CaBiS2Cl (C2/m) was studied in HSE06, where its K_0 equals 27 GPa.

Within r²SCAN, CoNiCuAl3 (P3m1) (-1.6% biaxial strain in the (11-20) plane) is found to have a length of lattice vector a of 4.023 Å, a unit-cell parameter c of 4.938 Å, a D_calc of 6.211 g/cm³, an average nearest-neighbor distance of 2.422 Å, a distance from cobalt to the closest atom in its first coordination shell of 2.436 Å and a d_max from Co to its first coordination shell of 2.857 Å.

Sc2InGa3N6 (P-3m1) was studied in r²SCAN, where its E_f equals -0.8 eV per atom.

Within WC, A15 Zr3Au (Pm-3n) is found to have a near-Fermi-level density of states (DOS, window half-width ≈ 0.4 eV) of 1.056 states/eV per atom.

Within PBEsol, Cd4S2SeTe (Cm) is found to have a directionally averaged hole effective mass (harmonic mean) of 0.203 mₑ, a G_Hill of 15.14 GPa, a Young's modulus E in the Hill approximation of 41.39 GPa, a Poisson's ratio ν_H in the Hill approximation of 0.367 and a polycrystalline longitudinal sound velocity of 3.651 km/s.

AlH3 (R-3c) was studied in GLLB-SC, where its calculated bandgap equals 5.4 eV. As measured, AlH3 (R-3c) has an optical gap of 3.72 eV (powder, UV-vis diffuse reflectance absorption edge).

Within PET-MAD-S 1.6 (machine-learned potential), Ta2ZnAl (Amm2) (+1% biaxial strain in the (001) plane) (remark: without LO-TO splitting) is found to have a highest phonon wavenumber at q = 0 (without LO–TO splitting) of 381 1/cm.

Within PBEsol, KTlGeCl6 (F-43m) is found to have a G_Hill of 9.39 GPa, a Young's modulus E in the Hill approximation of 24.04 GPa, a C11 of 26.67 GPa, a C12 of 13.96 GPa and a C44 of 12.21 GPa.

Within optB88-vdW, Mg5Ni (P4/mmm) is found to have an E_f of -0.1 eV per atom.

Zn6HfO8 (Fm-3m) was studied in r2SCAN+D3(BJ), where its ε(0) equals 23.

Within r²SCAN, Nb6InSn (Pm-3) (+1% uniaxial strain along [001]) is found to have a near-Fermi-level density of states (DOS, window half-width ≈ 0.2 eV) of 1.404 states/eV per atom, an E_strained − E_unstrained of 0.207 meV/atom and an axial stress under uniaxial loading (tensile positive) of 0.803 GPa.

Within PBEsol, Cd5HgS4Te2 (P1) is found to have a lowest optical-branch frequency at the BZ center (negative for an imaginary mode) of 30.62 1/cm.